Crystal & Space group & Case & observed & Theory & Remark & Result \\
\hline
Ru2Co4Ag & R3m & - & - & DFT-PBEsol & doubtful & net magnetic moment μ 0.86 μ_B/atom \\
Ti2TaCu6 & P6/mmm & at 4.5 GPa & - & DFT-r2SCAN & - & unit-cell edge length a 7.262 Å; unit-cell edge length c 2.537 Å; ρ_calc 9.430 g/cm³; average nearest-neighbor distance ⟨dNN⟩ 2.443 Å; shortest Cu nearest-neighbour distance 2.396 Å; maximum first-shell Cu–neighbour separation r_max 2.744 Å \\
BaFeS2O8 & P-3m1 & +0.75% uniaxial strain along [0001] & - & DFT-PBEsol & - & maximum atom-resolved spin moment 3.494 μB; strain-induced change in total energy 0.143 meV per atom; σ_uniaxial (tensile > 0) 0.433 GPa \\
monoclinic NbTe2 & C2/m & +4.5% biaxial strain in the (010) plane, other dimensions held & - & MS-B86bl & - & N(E) within ~0.2 eV of EF 0.432 states/eV per atom \\
GdMn2Si2 & I4/mmm & -0.8% biaxial strain in the (001) plane & - & optPBE-vdW & - & cell volume per atom 15.8 Å3/atom \\
CaCoGe & P4/nmm & at 9 GPa & - & DFT-r2SCAN & - & cell volume per atom 16.8 Å3/atom \\
Ti4MnSe8 & C2/m & - & - & DFT-PBEsol & - & calculated band gap 0.00 eV \\
TaW2Ag & Fm-3m & - & - & WC & - & E_form 0.62 eV/atom \\
rock-salt HfN & Fm-3m & - & volume = 11.53 Å³/atom (diffraction) & DFT-PBEsol & - & cell volume per atom 11.4 Å3/atom \\
ScBiSeTe2 & R-3m & - & - & HSE06+D3(BJ) & - & calculated band gap 0.52 eV \\
TiTaNiAl5 & P4/mmm & - & - & DFT-r2SCAN & - & elastic tensor component C13 76.99 GPa; elastic tensor component C33 233.9 GPa; elastic tensor component C44 96.85 GPa; maximum atom-resolved spin moment 0.581 μB; Poisson's ratio from the Hill-averaged bulk and shear moduli 0.242; longitudinal sound velocity vl (polycrystalline) 6.514 km/s \\
Ni3In4Sn & P4mm & - & - & DFT-r2SCAN & - & E_form -0.06 eV/atom \\
alpha-MnMoO4-type CrVO4 & C2/m & at 4.5 GPa & - & DFT-HSE06 & - & net magnetic moment μ 0.50 μ_B/atom \\
Sr2Sc2O5 & P4/mmm & -3% uniaxial strain along [100] & - & DFT-HSE06 & - & electron effective mass 0.74 m_0 \\
TaNb5C6 & R32 & -1.5% biaxial strain in the (0001) plane, other dimensions held & - & DFT (LDA) & - & N(E) within ~0.4 eV of EF 0.416 states/eV per atom \\
Ti2HfIr2CoAl2 & P-4m2 & - & - & PBEsol+DMFT & - & largest paramagnetic-state d-shell local moment at long times 0.371 μB; largest equal-time local magnetic moment of any d shell 1.578 μB; quasiparticle mass enhancement 1.280 \\